Calculated properties

Sc3Ti5N8 in R-3m by GGA-PBEsol → ρ 5.11 g cm⁻³, energy relative to competing phases 8 meV atom⁻¹, DOS at the Fermi level 0.35 per eV per atom
scheelite-type PbMoO4 by r2SCANh (remark: without LO-TO splitting) → highest phonon wavenumber at q = 0 (without LO–TO splitting) 906 cm⁻¹; vs experiment: highest zone-centre phonon 876 cm⁻¹ (tetragonal wulfenite, powder, Raman spectroscopy)
Mn5GeSi2 in Amm2 by r²SCAN → ρ 6.41 g cm⁻³, energy relative to competing phases 9 meV atom⁻¹, cohesive energy 3.98 eV per atom, DOS at the Fermi level 0.33 per eV per atom
Y3RuO7 in C222_1, #20 by r²SCAN → ρ 5.61 g cm⁻³, energy relative to competing phases -33 meV atom⁻¹, cohesive energy 6.54 eV per atom
Cd4BeTe5 in I-4 by HSE → ν of the strongest IR band at the HSE06 level 412 cm⁻¹, IR intensity of the strongest mode (HSE06) 672 km/mol per formula unit, ΣI_IR/V (all modes, HSE06) 5.85 km/mol per Å³, fraction of the total IR intensity in the strongest line (HSE06) 36 %, HSE06 maximum zone-center phonon frequency without the non-analytical term correction 412 cm⁻¹
hexagonal ErGaO3, (11-20) slab by r²SCAN → surface energy σ 1.0 J/m^2
Ti2NbSn in Cmcm, #63 by GGA-PBEsol → net magnetization 0.0 μ_B/atom
Zn2OS in I-42d, #122 by TASK → computed smallest vertical gap minus fundamental gap at the TASK level 0.00 eV
Sr2NbN3 in C2/c, #15 by HSE06, on the structure from r2SCAN+rVV10, of the electrons alone, at long wavelengths → HSE06 refractive index 2.302, birefringence Δn calculated with HSE06 0.065
K2Zn3Se4 in Ibam, #72 by HSE → computed smallest direct band-gap energy Eg,dir 3.08 eV; vs experiment: K2Zn3Se4 (P2/c): band gap 3.0 eV (powder, diffuse reflectance)
Ra2Y2O5 in Pbam, #55 by r²SCAN → net magnetization 0.0 μ_B/atom
Mn12Ge5 in I4/m, #87, wavelength: 633, thickness: 10 by r²SCAN → b* value 6, chroma C* 6, solar absorptivity of a planar surface 48 %, T_vis (daylight, 10 nm thick film) 27 %, bandwidth of hyperbolic dispersion 0.00 eV, polarised reflectance contrast ΔR at 633 nm 7 points